First-principles data

Compound	Symmetry	Case	experiment	Method	Volume [Å³/atom]
tetragonal SnSi2GeO8	P-4m2, No. 115	superlattice with 1/1 periodicity	-	LDA	20.5
cubic ordered Mo3Si0.5Ge0.5	Pm-3, No. 200	superlattice with 1/1 periodicity	-	LDA	14.4
hexagonal titanium aluminum gallium carbide Ti4AlGaC2	P-6m2, No. 187	superlattice with 1/1 periodicity	-	PET-OMAD-S (machine-learned potential)	13.5
trigonal yttrium lutetium oxide YLuO3	P-3m1, No. 164	superlattice with 4/4 periodicity	-	MACE-MPA-0 (machine-learned potential)	13.3
trigonal intermetallic AgAu	P3m1, No. 156	superlattice with 2/2 periodicity	-	PBEsol	16.8
trigonal ordered In0.5Sc0.5N	P3m1, No. 156	-	-	MACE-MPA-0+D3(BJ) (machine-learned potential)	14.8
tetragonal intermetallic VW	P4/mmm, No. 123	superlattice with 3/3 periodicity	-	PBE	14.8
orthorhombic InGaPAs	Pmm2, No. 25	superlattice with 1/1 periodicity	-	r²SCAN	24.2
rhombohedral WSeS	R3m, No. 160	superlattice with 1/1 periodicity	-	GFN1-xTB (tight binding)	17.5
orthorhombic ordered Si0.5Ge0.5	Pmma, No. 51	superlattice with 2/2 periodicity	-	PBE	22.1
HfTiTa2N4	P2/m	-	-	PBEsol	10.4
rhombohedral Hf3Zr3C2N2	R3, No. 146	superlattice with 2/2 periodicity	-	MACE-MPA-0 (machine-learned potential)	14.7
rhombohedral intermetallic CoPt2Ni2	R3m, No. 160	-	-	PBEsol	12.6
B2 KCl	-	-	KCl (Fm-3m): volume = 30.94 Å³/atom (diffraction)	RPBE	30.7
orthorhombic Au2CuPdIn3Sn	Pmm2, No. 25	superlattice with 3/3 periodicity	-	PBE	20.5
hexagonal cesium magnesium bromide CsMgBr3	P63/mmc, No. 194	-	-	LAK	32.9
trigonal NbMoSe2S2	P3m1, No. 156	superlattice with 2/2 periodicity	-	PBE+D3(BJ)	19.2
Li2SrTaNbO7	P4/mmm	2 + 2 superlattice	-	MACE-MPA-0+D3(BJ) (machine-learned potential)	12.0
tetragonal MoGeSi	I4mm, No. 107	-	-	LDA	13.9
body-centered cubic Ta	-	-	volume = 18.01 Å³/atom (diffraction)	r²SCAN	18.2
rhombohedral sodium niobium oxide NaNbO3	R3c, No. 161	-	volume = 11.93 Å³/atom (84 K, diffraction)	PET-OMat-S (machine-learned potential)	12.6
orthorhombic sodium silver chloride NaAgCl2	Pmmn, No. 59	superlattice with 2/2 periodicity	-	PBEsol	21.0
FeCoNi	P3m1	-	-	PBEsol	10.6
orthorhombic iron nickel boride FeNiB2	Pmc21, No. 26	superlattice with 1/1 periodicity	-	PBEsol	7.7